Calculated properties

Compound; Space group; lab value; Theory; Result
HgAsS3; P-1; -; HSE06; theoretical minimum direct band gap 2.68 eV
BCN; P3m1; -; HSE06; theoretical minimum direct band gap 7.55 eV
LiAlS2; Pna21; -; HSE06; theoretical minimum direct band gap 5.41 eV
VRbB₂O₆; P2₁/c; -; HSE06; theoretical minimum direct band gap 5.10 eV
cubic KClO₄; F4̄3m; KClO4 (Pnma): band gap = 6.0 eV (approximate value); HSE06; theoretical minimum direct band gap 7.22 eV
Mg2OsH6; P-3m1; -; HSE06; theoretical minimum direct band gap 4.12 eV
chalcopyrite GaCuSe₂; I4̄2d; band gap = 1.7 eV (chalcopyrite), density = 5.56 g/cm³ (chalcopyrite); HSE06; "theoretical minimum direct band gap 1.36 eV; density 5.46 g/cm^3; energy relative to competing phases -92 meV atom⁻¹"
M'-TaYO₄; -; "optical gap = 5.1 eV (at an unstated temperature, from absorption and luminescence, on a powder); TaYO4 (C2/c): band gap = 5.0 eV (transmittance)"; HSE06; "theoretical minimum direct band gap 6.12 eV; theoretical SOC-corrected band gap 5.69 eV"
SnK₂Cl₆; P2₁/c; -; HSE06; theoretical minimum direct band gap 4.13 eV
Tl2Ca2O3; R-3m; -; HSE06; "theoretical minimum direct band gap 2.65 eV; density 7.00 g/cm^3; energy relative to competing phases 2 meV atom⁻¹"
Na3La3Sn2Se8; C2; -; HSE06; "theoretical minimum direct band gap 1.56 eV; density 4.98 g/cm^3; energy relative to competing phases 21 meV atom⁻¹"
marshite (CuI); -; band gap = 3.1 eV (zincblende); HSE06; theoretical minimum direct band gap 2.67 eV
CaLa2S4; I-42d; CaLa2S4 (Th3P4 type, I-43d): band gap = 2.7 eV (powder); r2SCAN+rVV10; theoretical minimum direct band gap 2.53 eV
CoFeRbH₆; P3m1; -; HSE06; theoretical minimum direct band gap 2.98 eV
CsClO4; Pnma; -; HSE06; theoretical minimum direct band gap 7.77 eV
TlZnMoO4(OH); P212121; -; r2SCAN; theoretical minimum direct band gap 3.48 eV